crystal	symmetry	case	experiment	functional	remark	volume [Å³ per atom]
YGeTaO6	P312, #149	-	-	SevenNet-l3i5 (machine-learned potential)	-	12.5
Rh3NiAl6 intermetallic	Amm2, #38	at 8 GPa	-	CHGNet 0.3.0 (machine-learned potential)	-	13.1
scandium manganese boride ScMn2B6	Immm, #71	no spin	-	PBEsol	-	8.4
ordered In0.875Al0.125Sb	Pmm2, #25	-1.5% uniaxial strain along [001]	-	PBEsol	-	26.0
Pd9Ni2Au	P4/mmm	-	-	r2SCAN	doubtful	14.6
GaB2NSb2	P3m1, #156	-	-	rMS-RPBEl	-	16.6
alpha-tantalum hemicarbide	P-3m1, #164	-	volume 13.77 Å³/atom (293 K, diffraction)	HSE06	-	13.7
V4Mn	R-3m	-	-	r2SCAN	-	12.6
beta-cristobalite silica	Fd-3m, #227	+1.5% uniaxial strain along [111]	unstrained SiO2 (Fd-3m): volume 15.04 Å³/atom (diffraction)	r2SCAN	-	17.0
FeCo4Cu3 intermetallic	Pmmm, #47	+3% biaxial strain in the (100) plane	-	PET-OMat-S (machine-learned potential)	-	11.5
K3AlF6	Fm-3m	started as Fm-3m	-	SOGGA	-	15.7
yttrium ruthenium boride YRu3B2	P6/mmm, #191	-	volume 13.13 Å³/atom (diffraction)	LDA	-	12.6
Sr3NiBi2O9	P-3m1	-	-	MACE-MPA-0 (machine-learned potential)	-	14.5
V6SnSb	Pm-3	-	-	MS-PBEl	-	15.0
LuZnSn intermetallic	P6_3/mmc, #194	-	-	MACE-MPA-0 (machine-learned potential)	-	21.8
MgHf3Pt2	P4/mmm	-	-	MS-PBEl	-	18.6
Ge4SeTe3	Cm	-1.2% biaxial strain in the (001) plane	-	PBEsol	-	24.6
Ta8Ru3In	P4/mmm	-	-	r2SCAN	-	17.2
Pb4STe3	R-3m	-1.5% biaxial strain in the (0001) plane	-	GFN1-xTB (tight binding)	-	27.9
C14H9I	Pnma, #62	at 6 GPa	C14H9I (Pnma) at ambient pressure: volume 11.48 Å³/atom (293 K, diffraction)	r2SCAN+D4+SOC	-	9.0
orthorhombic lanthanum indate	-	-	volume 13.97 Å³/atom (295 K, diffraction)	r2SCAN	-	14.1
MnP-type PdSn	-	-0.8% uniaxial strain along [010]	unstrained PdSn (Pnma): volume 18.74 Å³/atom (diffraction)	PET-MAD-S 1.6 (machine-learned potential)	-	19.5
palladium lithium antimonide Pd5Li2Sb	I4/mmm, #139	-	-	PET-OMat-S (machine-learned potential)	-	15.0
Pd8Ni3Pt intermetallic	P1, #1	-0.8% uniaxial strain along [100]	-	EAM (force field)	-	14.0
zirconium molybdenum sulfide ZrMo2S8	P-3m1, #164	-	-	rev-vdW-DF2	-	25.0
barium strontium lutetium oxide Ba2SrLu4O9	R32, #155	at 5 GPa	-	PBEsol	-	15.1
niobium molybdenum platinum telluride NbMo2PtTe8	P2/m, #10	-	-	rev-vdW-DF2	-	26.3
sodium aluminum selenide NaAlSe2	I4/mcm, #140	-	NaAlSe2 (C2/c): volume 24.88 Å³/atom (diffraction)	PET-MAD-S 1.6 (machine-learned potential)	-	23.1
RuCo2GeSi2	Amm2, #38	+1% uniaxial strain along [001]	-	SevenNet-0 (machine-learned potential)	-	12.0
MgSn2Bi2 intermetallic	R-3m, #166	-	-	r2SCAN	-	30.1
Co3Cu2 intermetallic	R-3m, #166	-	-	MACE-MPA-0 (machine-learned potential)	-	11.3
Sc3SiS2	Immm, #71	-1% biaxial strain in the (001) plane	-	HSE06	-	18.3